Computed values

Calculations on Cd2ZnSe2Te (space group I-4m2) with hybrid DFT (HSE06) yield a lattice constant a of 4.329 Å, a unit-cell edge length c of 18.48 Å, a D_calc of 5.522 g/cm^3, an average nearest-neighbor distance of 2.615 Å and a Se–neighbour distance averaged over the 4 closest atoms of 2.593 Å. With DFT-PBEsol, we obtain for WRh (space group Pmma) (-1.2% (010) biaxial strain) a lowest zone-center optical phonon frequency (negative if imaginary) of 95.50 cm⁻¹. Calculations on ScNi3B2 (space group P6/mmm) with AM05 yield a near-Fermi-level density of states (DOS, window half-width ≈ 0.4 eV) of 0.648 states/eV per atom. With hybrid DFT (HSE06), we obtain for Ce3Tl3Se2STe3 (space group Cm) a directionally averaged hole effective mass (harmonic mean) of 0.311 m_0 and a maximum local spin moment of 0.989 μB. With vdW-DF2, we obtain for Ni2GaSi (space group P63/mmc) (on the lattice of Ni2GaAl) a near-Fermi-level density of states (DOS, window half-width ≈ 0.2 eV) of 0.360 states/eV per atom. With r2SCAN+D3(BJ), we obtain for orthorhombic tridymite (SiO2) (space group C2221) a volume per atom of 14 Å^3/atom. As measured, SiO2 (C2221) has a volume of 15.08 Å³/atom (diffraction). With DFT (r2SCAN), we obtain for chalcopyrite ZnSiN2 (-1% (110) biaxial strain) (remark: without LO-TO splitting) a highest optical phonon frequency at Γ of 910 cm⁻¹. With rev-vdW-DF2, we obtain for Ca6SnSe2S6 (space group Fm-3m) a directionally averaged hole effective mass (harmonic mean) of 0.469 m_0, a Hill-averaged shear modulus G_H of 33.08 GPa, a VRH-averaged elastic modulus E of 81.02 GPa, a C11 of 107.7 GPa and a C12 of 19.72 GPa.